RhPtSb [Pnma] | DFT-PBEsol | mean atomic volume: 16.8 Å³/atom
SnZnNi$_{3}$Tb [R3m] | DFT-PBEsol | ΔH$_{f}$: -0.43 eV atom⁻¹
RaCuSi [P213] | DFT-r2SCAN | net magnetic moment μ: 0.00 Bohr magnetons per atom
Al$_{35}$Ga$_{9}$B$_{4}$N$_{48}$:C | HSE (32% exact exchange) with Kumagai-Oba charge correction | energy depth of the (+/−) defect level: 1.38 eV | effective correlation energy U: 1.01 eV
Co2Si-type Ni$_{2}$Ge | DFT-r2SCAN | D$_{calc}$: 9.10 g/cc | cohesive energy of the solid: 4.65 eV atom⁻¹ | electronic DOS g(E$_{F}$): 0.507 per eV per atom
ThAs [Pm-3m], (211) surface plane | DFT-PBE | surface energy σ: 0.95 J/m2
GaIr$_{2}$CsSi [I4mm] | DFT-PBE | calculated E$_{g}$: 0.00 eV
ThCaGe$_{3}$ [Cmcm] | DFT-r2SCAN | mean atomic volume: 23.4 Å³/atom
α-YSF [P4/nmm] | TASK | calculated E$_{g}$,dir^TASK − E$_{g}$,fund^TASK: 0.00 eV
Hg$_{3}$Pa [Fm-3m] | DFT-r2SCAN | largest atom-resolved magnetic moment: 1.22 μB | magnetic polarization J: 0.00 T | abs(P(E$_{F}$)): 0.0 % | energy by which FM order is favored over the best competing order: -20 meV per magnetic atom
GdHI [P-6m2] | DFT-r2SCAN | D$_{calc}$: 7.13 g/cc | energy relative to competing phases: 257 meV/atom | cohesive energy of the solid: 3.43 eV atom⁻¹ | electronic DOS g(E$_{F}$): 0.58 per eV per atom
Pd$_{3}$LaB [Pm-3m] | r2SCAN+rVV10 | mean atomic volume: 16.7 Å³/atom [observed: volume 15.13 Å³/atom (diffraction)]